DFT results

Crystal & Space group & Case & Method & Remark & Result & expt. \\
\hline
BaMoWO6 & P312 & - & MVS & - & density of states within about 0.4 eV of the Fermi level 0.291 states/eV per atom; spin polarisation near the Fermi level 99.85 %; largest spin moment on one atom 1.614 μB & - \\
KNaPH & P3m1 & - & BEEF-vdW & - & mean electron mass 0.26 m_e & - \\
ZrTi3Se6Te2 & P3m1 & - & LDA & doubtful: it includes the strain energy of another functional's geometry & energy of formation -1.11 eV/atom & - \\
Zr6SiAs2 & P-62m & in the Zr6SiSb2 lattice & r2SCAN & - & elastic constant C33 166.1 GPa; elastic constant C44 62.90 GPa; Poisson's ratio (Hill average) 0.229; longitudinal speed of sound in a polycrystal 5.221 km/s; transverse speed of sound in a polycrystal 3.095 km/s; elastic Debye temperature 365.6 K & - \\
Ba2TiRuO6 & I4/mmm & - & PBEsol & - & theoretical band gap 0.00 eV & - \\
SnSSe & P63mc & (0001)-plane biaxial strain: +2% & rev-vdW-DF2 & - & volume 25.3 Å³/atom & - \\
K2Ca2SbBi & P4mm & - & LDA & - & energy of formation -0.85 eV/atom & - \\
CuS2F & C2221 & - & WC & doubtful: it includes the strain energy of another functional's geometry & energy of formation -0.76 eV/atom & - \\
Cd3Hg3S2Te4 & Pm & - & PET-OMat-S+D3(BJ) (machine-learned potential) & without LO-TO splitting & top optical phonon 261 cm-1 & - \\
HfPdNiGa & F-43m & - & r2SCAN & - & lattice constant a 6.218 Å; density 11.42 g/cm³; mean distance to the nearest neighbour 2.692 Å & - \\
CaTiF6 & Fm-3m & +2% biaxial strain in the (001) plane, other dimensions held & HSE06 & - & theoretical band gap 6.94 eV & - \\
LaPt & P63/mmc & - & PET-OMat-S (machine-learned potential) & - & shear modulus (Hill average) 26.00 GPa; Young's modulus (Hill average) 70.46 GPa; elastic constant C11 112.0 GPa; elastic constant C12 68.77 GPa; elastic constant C13 61.41 GPa; elastic constant C33 123.0 GPa & - \\
L12 ZrIr3 & Pm-3m & external pressure of 2 GPa & BEEF-vdW & - & volume 15.7 Å³/atom & ZrIr3 (Pm-3m) at ambient pressure: volume 15.33 Å³/atom (diffraction) \\
Fr3HI2 & P-3m1 & - & PBEsol & - & volume 49.5 Å³/atom & - \\
hexagonal gallium phosphide & - & - & PBEsol+D3 & - & mean electron mass 0.18 m_e & GaP (F-43m): electron mass 0.25 m_e (n-type, cyclotron mass, B along [100], pulsed-field cyclotron resonance) \\
Gd4PtHg2Ga & Pmmm & under uniaxial strain of -0.75% in the [010] direction & PBEsol & - & longest distance from Gd to its first shell of neighbours 3.611 Å; mean transverse strain 0.282 % & - \\